crystal, space group, system, theory, remark, result, experimental value
Ag₂CdGeSe₂Te₂, "Fmm2, #42", -, SevenNet-0 (machine-learned potential), without LO-TO splitting, highest-frequency Γ mode without LO–TO splitting 221 cm^-1, -
In2Te3, I41md, -, LDA, doubtful, effective mass of electrons 0.37 m0, "In2Te3 (α, cubic, F-43m): electron mass = 0.7 m_e"
Hf₂TiTe₆, "C2/m, #12", -, r2SCAN+D3(BJ), -, density of states within about 0.2 eV of the Fermi energy 0.286 states/eV per atom, -
Zr₂TiS₂Se₄, "P3m1, #156", -, r2SCAN+rVV10, -, length of lattice vector a 3.678 Å; unit cell dimension c 18.08 Å; density 4.783 g cm⁻³; average nearest-neighbor distance 2.592 Å, -
NbWPtCu, "Pmm2, #25", at 4 GPa, HSE, -, density of states within about 0.2 eV of the Fermi energy 0.509 states/eV per atom; average Fermi velocity 5.160 10⁵ m/s, -
ordered LuAs₀.₅Sb₀.₅, "R-3m, #166", -, GGA-PBEsol, -, E_f -1.22 eV atom⁻¹, -
TiSnS₂Se₂, "P-3m1, #164", -, rev-vdW-DF2, -, E_f -0.82 eV atom⁻¹, -
As₂Se₃ (arsenic triselenide), "C2/m, #12", +2% uniaxial strain along [010], PET-OMAD-S+D3(BJ) (machine-learned potential), -, mean atomic volume 21.4 Å³ per atom, unstrained As2Se3 (C2/m): volume = 23.13 Å³/atom (diffraction)
Sr4GaSi3, Pmm2, +1% uniaxial strain along [001], GGA-PBEsol, -, mean atomic volume 27.8 Å³ per atom, -
Gd₄Fe₃ReSi₄, "I-42m, #121", -, GGA-PBEsol, -, calculated E_g 0.00 eV, -
SC16 gallium arsenide, -, -4.5% uniaxial strain along [111], N12, -, mean atomic volume 20.1 Å³ per atom, unstrained GaAs (F-43m): volume = 22.59 Å³/atom (diffraction)
Hf₅Ga₂C₃, "R-3m, #166", "+1.6% biaxial strain in the (10-10) plane, other dimensions held", GGA-PBEsol, -, density of states within about 0.2 eV of the Fermi energy 0.258 states/eV per atom; ΔE vs. the undeformed cell 9.121 meV atom⁻¹; avg. in-plane stress (+ = tension) 5.851 GPa, -
BaAg2, P6/mmm, -, r²SCAN, -, Debye temperature from elastic constants 166.2 K, -
HP-clinoenstatite magnesium metasilicate, -, +1% biaxial strain in the (100) plane, r²SCAN, -, effective mass of electrons 0.42 m0, -
Cd₃Zn₃S₂Se₄, "P3m1, #156", -, r²SCAN, -, lowest optical phonon frequency at Γ (imaginary shown as negative) 23.81 cm^-1, -
Ca2HfMoO6, Fm-3m, -, r²SCAN, -, mean atomic volume 12.8 Å³ per atom, -
K₂SnCl₄I₂, "I4/mmm, #139", -, GW (G₀W₀@r2SCAN), -, calculated minimum direct energy gap 3.747 eV; median energy of optical transitions 10.38 eV, -
Sr₂TiPtO₆, "I4/m, #87", -, WC, -, mean atomic volume 12.0 Å³ per atom, -
Ba₂VO₃H, "Immm, #71", at 12 GPa, r²SCAN, -, calculated E_g 0.99 eV, -
Ti₃Nb₂Mo₂, "C2/m, #12", -, MACE-MPA-0 (machine-learned potential), -, mean atomic volume 16.9 Å³ per atom, -
Cu₂PtNiAl₄, "Imma, #74", -, LDA, doubtful: it includes the strain energy of another functional's geometry, relative energy vs. P4/mmm ordering -2.041 meV atom⁻¹, -
MnCd7SeTe7, Pmm2, -, r²SCAN, -, calculated E_g 1.07 eV, -
V5Al4, I4/mmm, -, MACE-MPA-0 (machine-learned potential), -, elastic constant C44 88.53 GPa; Voigt-Reuss-Hill Poisson ratio ν_VRH 0.302; polycrystalline P-wave velocity 6.302 km s⁻¹; polycrystalline shear wave velocity 3.353 km s⁻¹; Debye temperature from elastic constants 461.3 K, -
ordered Ta₀.₂Nb₀.₈, "C2/m, #12", -, GGA-PBEsol, without LO-TO splitting, highest-frequency Γ mode without LO–TO splitting 193 cm^-1, -